Simulation summary

Task: estimate the DFT-LDA result for the (11-20) facet of trigonal MgZn2Se3 (space group P3m1, trigonal) (8.1 Å thick).
Answer: calculated Eg (direct) 2.013 eV

Task: estimate the HSE06@PBE result for the (001) facet of monoclinic ordered Sn0.5Ge0.5O2 (space group P21/c, monoclinic) (9.8 Å thick).
Answer: calculated Eg (direct) 2.315 eV

As measured, bulk InP (F-43m) has a band gap of 1.34 eV (298 K).
Q: What does DFT (PBEsol) give for the (110) facet of ZB indium phosphide (10.4 Å thick)?
A: The calculated Eg (direct) is 1.113 eV.

Measurements on bulk HfO2 (monoclinic, P21/c) find a smallest direct gap of 5.61 eV (powder, 300 K, diffuse reflectance).
Task: estimate the HSE06@PBE result for the (010) facet of monoclinic hafnium oxide (7.8 Å thick).
Answer: calculated Eg (direct) 3.396 eV

In experiments on bulk Ta2O5 (Amm2), the band gap is 4.0 eV (powder, diffuse reflectance).
Task: estimate the HSE06@PBE result for the (010) facet of orthorhombic tantalum pentoxide (space group Cmmm, orthorhombic) (19.5 Å thick).
Answer: calculated Eg (direct) 3.807 eV

Q: What does HSE06@PBE give for the (010) surface of MgCdHgTe3 (space group Imm2) (4.6 Å film)?
A: The calculated Eg (direct) is 2.380 eV.

Experimentally, bulk GeO2 (hexagonal, quartz type, P3121) has a band gap of 6.6 eV.
Q: What does PBE+D3(BJ) give for the (0001) facet of α-quartz germanium dioxide (space group P3121, trigonal) (7.6 Å thick)?
A: The calculated Eg (direct) is 2.892 eV.

Measurements on bulk NaCl (rock-salt, Fm-3m) find a band gap of 8.5 eV (approximate).
Task: estimate the DFT (PBEsol) result for the (110) facet of rock salt sodium chloride (7.9 Å thick).
Answer: calculated Eg (direct) 4.359 eV

Q: What does PBE0@PBE give for Na4AgCl5 (space group Immm)?
A: The calculated Eg (direct) is 5.383 eV.

In experiments on GaAlO3 (alloy, R-3c), the band gap is 6.45 eV (film, XPS energy-loss onset).
Task: estimate the HSE06@PBE result for the (100) facet of beta-GaAlO3 (11.9 Å thick).
Answer: calculated Eg (direct) 4.861 eV

Task: estimate the HSE06@PBE result for a sheet of HfSSe (space group P3m1) (1 layer).
Answer: calculated Eg (direct) 2.592 eV

Task: estimate the PBE0@PBE result for a (110) film of AlN (about 9 Å thick, with Ga for the outermost Al).
Answer: calculated Eg (direct) 2.195 eV